DFT results

crystal	space group	system	theory	remark	result	experiment
Ga4Ta2ScYAs4	C222, orthorhombic	-	PET-MAD-S 1.6 (machine-learned potential)	-	B0 111 GPa	-
Mo3WO12	Amm2, orthorhombic	freestanding sheet, 2-layer	rev-vdW-DF2	doubtful	electron affinity 8.18 eV	-
LiAl	R-3m	Mg substituting for Li, under +2% of biaxial strain in the (111) plane, 25% Mg	DFT-PBE	-	DOS within ~0.4 eV of EF 0.320 states/eV per atom	-
m-ZrO2(001) surface	-	10.6 Å thick	DFT-PBE	doubtful: a label or description may not fit the structure that was computed	electron affinity 3.19 eV	ZrO2 (phase not stated): electron affinity = 2.07 eV
Al2InSc3N6	Cm, monoclinic	-	DFT-PBEsol	doubtful	ε(0) 38.1	-
Nb2CN	R-3m, rhombohedral	C_i^{0} defect, 28 atoms/cell	DFT-PBEsol	-	largest displacement magnitude among host-lattice atoms 1.106 angstrom	-
AlGa2P2As	P3m1, trigonal	-	GFN1-xTB (tight binding)	-	B0 58 GPa	-
sulvanite NbCu3S4	-	Cu_Nb^{0} defect, 32 atoms/cell	DFT-PBEsol	-	net spin magnetic moment per cell 1.998 Bohr magnetons; highest spin moment of any atom 0.245 Bohr magnetons	-
1T'-MoTe2	-	freestanding sheet, 2-layer	DFT (LDA)	-	DOS within ~0.2 eV of EF 0.329 states/eV per atom	-
Al3PAsSb	P3m1, trigonal	V_Al^{0} defect (next to 3 As and 1 Sb), 24 atoms/cell	HSE03	doubtful: the moment doesn't fit the electron count, so bands are partly filled on this k-mesh	calculated maximum gap around the Fermi energy 0.805 eV; calculated HOMO-LUMO gap 0.000 eV; net spin magnetic moment per cell 0.501 Bohr magnetons; highest spin moment of any atom 0.152 Bohr magnetons	-
HfSi4C5	Imm2, orthorhombic	-	DFT-PBE	-	V/N 11.5 Å³/atom	-
V2ZrCN2	P3m1, trigonal	-	DFT-r2SCAN	-	unit cell dimension a 3.053 angstrom; c lattice constant 7.381 angstrom	-
RuCo3Si8	Pm-3m, cubic	-	DFT-PBEsol	-	density 5.321 g/cc; average nearest-neighbor distance 2.320 angstrom; unit cell dimension a 5.393 angstrom; mean separation ⟨d⟩ between cobalt and its 8 closest neighbors 2.312 angstrom; mean separation ⟨d⟩ between ruthenium and its 8 closest neighbors 2.409 angstrom	-
Ru4NbTaTi2	R-3m, rhombohedral	Zr_Nb defect, 1 out of 4	vdW-DF-cx	-	DOS within ~0.4 eV of EF 1.071 states/eV per atom	-
Zn3Cd4MgO8	Pm, monoclinic	Ga_Cd defect (site 2 of 4), dopant: Ga, 25%	DFT (LDA)	-	calculated HOMO-LUMO gap 0.000 eV	-
rhombohedral GeTe(11-20) surface	-	10.6 Å thick	SevenNet-0 (machine-learned potential)	-	surface energy 0.30 J/m2	-
PtAu	P4/mmm	(110) surface, 12.1 Å film	DFT-PBEsol	doubtful: it includes the strain energy of another functional's geometry	surface energy 1.77 J/m2	-
Al3P2As(100) surface	Imm2, orthorhombic	11.8 Å thick	WC	-	VBM depth below vacuum 5.59 eV	-
HfTe2	P-3m1, trigonal	freestanding sheet, 3-layer	SCAN	-	electron work function 4.85 eV	-
BN	-	V_N^{0} defect in a sheet, 32-atom supercell at +1.6% equibiaxial in-plane strain, nitrogen-rich environment	optB88-vdW	doubtful: it includes the strain energy of another functional's geometry	energy of formation 8.45 eV	-
ZrGeTe4(110) surface	Cmc21, orthorhombic	11.5 Å thick	DFT (LDA)	-	calculated E_gap 0.45 eV	bulk ZrGeTe4 (Cmc21): band gap = 0.5 eV (photoresponse onset)
Pt3Cs2S2Se2(110) surface	Fmm2, orthorhombic	5.6 Å thick	PBE0@PBE	doubtful: the step to a band edge, which was taken from another method's bands, may not hold here	calculated E_gap 1.77 eV	-
wurtzite InN	P63mc	(11-20) surface, 7.1 Å film	DFT-r2SCAN	-	surface energy 1.50 J/m2	-
Si3GeO8	C2/m, monoclinic	-	DFT-PBEsol	-	enthalpy of formation -2.52 eV per atom	-